Simulation summary

## Y3BiO4Se2 (space group Amm2, no. 38)
PBEsol results
remark: doubtful
electron effective mass: 0.93 mₑ

## NaLaZr2O6 (space group I-42m, no. 121)
PBE results
remark: doubtful
electron effective mass: 1.40 mₑ

## Ti2SnO6 (space group C2), +2% biaxial strain in the (001) plane
r²SCAN results
remark: doubtful
electron effective mass: 1.94 mₑ

## In6TeSSe4 (space group Cm)
PBE+D3(BJ) results
electron effective mass: 0.19 mₑ

## tetragonal PbTiO3 (space group P4mm), +2% biaxial strain in the (001) plane, other dimensions held
PBE results
remark: doubtful
electron effective mass: 0.84 mₑ

## zinc-blende CdTe, at 1 GPa
PBEsol results
electron effective mass: 0.06 mₑ
expt.: CdTe (F-43m) at ambient pressure: electron mass 0.11 m_e (density-of-states)

## MgCdZn2O4 (space group Amm2, no. 38), -2.4% biaxial strain parallel to (001)
MS2 results
electron effective mass: 0.18 mₑ

## WMo3Te8 (space group Pmm2), +1.6% biaxial strain in the (010) plane
LDA results
remark: doubtful
electron effective mass: 0.55 mₑ

## Tl3SbS3 (space group R3m, no. 160)
PBE results
electron effective mass: 0.37 mₑ
expt.: electron mass 0.12 m_e (10 K, from exciton line shapes in wavelength-modulated reflection)

## Pb2ZrTiO6 (space group Pmm2)
WC results
remark: doubtful
electron effective mass: 1.01 mₑ

## Cs3AuSe (space group P63/mmc, no. 194)
rSCAN results
electron effective mass: 0.59 mₑ

## Ga4Al2P5As (space group Cm, no. 8)
RPBE results
electron effective mass: 0.14 mₑ

## Al4Sb3Bi (space group Pmm2)
LDA results
electron effective mass: 0.32 mₑ

## MgZn3O4 (space group P3m1), -1% uniaxial strain along [0001]
PBEsol results
remark: doubtful: the differences between the cells may be largely numerical noise or rounding
electron effective mass: 0.20 mₑ

## GeSiN2O (space group P21, no. 4), +1.2% biaxial strain parallel to (001)
LDA results
electron effective mass: 0.43 mₑ

## CsInTi2O6 (space group P4/mmm, no. 123)
PBE results
electron effective mass: 0.33 mₑ

## Hf2GeO6 (space group P-3m1, no. 164)
PBE results
electron effective mass: 0.74 mₑ

## ordered Mg0.5Cd0.5Te (space group P3m1, no. 156)
WC results
electron effective mass: 0.11 mₑ

## BaSrTi2O6 (space group I4mm, no. 107), +4.5% shear, axes [001] and [100]
LDA results
electron effective mass: 0.57 mₑ

## BiSbSe2I2 (space group Pmn21, no. 31)
PBE+D3 results
electron effective mass: 0.26 mₑ

## Zn2AsBr (space group P2, no. 3)
PBE+D3(BJ) results
remark: doubtful
electron effective mass: 0.43 mₑ

## Sc2Ge2Te5 (space group P-3m1, no. 164)
rev-vdW-DF2 results
electron effective mass: 0.46 mₑ

## K2TaNbO6 (space group P4/mmm), at 8 GPa
WC results
remark: doubtful
electron effective mass: 0.39 mₑ

## Al2ScInN4 (space group R3m, no. 160)
LDA (VWN) results
electron effective mass: 0.56 mₑ

## Ba2ZrTiO6 (space group Pmm2, no. 25), -1% biaxial strain parallel to (001)
PBEsol results
electron effective mass: 0.70 mₑ

## ordered AlAs0.5Sb0.5 (space group P3m1, no. 156)
PBEsol+D3 results
electron effective mass: 0.10 mₑ

## Li7AgO4 (space group P-43m, no. 215), in the NaLi7O4 lattice
PBEsol results
electron effective mass: 0.55 mₑ

## Na3LiNb4O12 (space group C2), +1.5% biaxial strain in the (001) plane, other dimensions held
r²SCAN results
electron effective mass: 3.57 mₑ

## ordered Ga0.5Al0.5Sb (space group Pmn21, no. 31)
LDA results
electron effective mass: 0.15 mₑ

## Ge2SbGaS5 (space group P3m1, no. 156)
LDA results
remark: doubtful: the gap is so narrow that the bands may be inverted
electron effective mass: 0.26 mₑ

## HfZrTi2O8 (space group C222, no. 21)
r²SCAN results
remark: doubtful
electron effective mass: 0.83 mₑ

## Hf2SnSiO8 (space group Cmm2, no. 35)
PBE results
electron effective mass: 0.44 mₑ